Calculated properties

When Pt2SnSrZn (I-4m2) is calculated with r2SCAN meta-GGA, the atomic volume is 21 Å3/atom.

We ran SevenNet-l3i5 (machine-learned potential) on KAgAlF6 (C2) (remark: doubtful) and found that its atomic volume is 17 Å3/atom.

When Ag2CuPt3 (P-3m1) is calculated with PET-MAD-S 1.6 (machine-learned potential), the atomic volume is 15 Å3/atom.

When Al3Ni5 (Cmmm) ((100) biaxial strain, ε = +2%) is calculated with HSE06 hybrid DFT, the atomic volume is 11 Å3/atom.

We ran MACE-MPA-0 (machine-learned potential) on ordered GeTe1.75Se0.25 (P3m1) and found that its atomic volume is 27 Å3/atom.

When Br6GaRb (P1) is calculated with DFT (PBEsol), the atomic volume is 38 Å3/atom.

We ran r²SCAN+rVV10 on Cu2Mg3NiY6 (Cmmm) ((010) biaxial strain, ε = -1%) and found that its atomic volume is 24 Å3/atom.

When O9Pb3SnZr2 (P3m1) is calculated with DFT (PBEsol), the atomic volume is 14 Å3/atom.

We ran PBEsol+D4 on KLuO2 (R-3m) and found that its atomic volume is 15 Å3/atom.

We ran DFT (PBEsol) on N2SnZn (R3m) and found that its atomic volume is 14 Å3/atom.

We ran DFT-LDA on CoNi6Sb (P-6m2) and found that its atomic volume is 11 Å3/atom.

When In4NPSb2 (Amm2) is calculated with r²SCAN+SOC, the atomic volume is 27 Å3/atom.

We ran DFT (PBEsol) on CaHg2 (C2/m) and found that its atomic volume is 24 Å3/atom.

When HfSnS4 (Pnc2) is calculated with Hartree-Fock+SOC, the atomic volume is 23 Å3/atom.

When F6MgPd (R-3) is calculated with DFT-LDA, the atomic volume is 11 Å3/atom. When it is measured, the volume is 12.06 Å³/atom (diffraction).

We ran DFT-LDA on ClCsHRb (R3m) ((0001) biaxial strain, ε = +0.8%) and found that its atomic volume is 31 Å3/atom.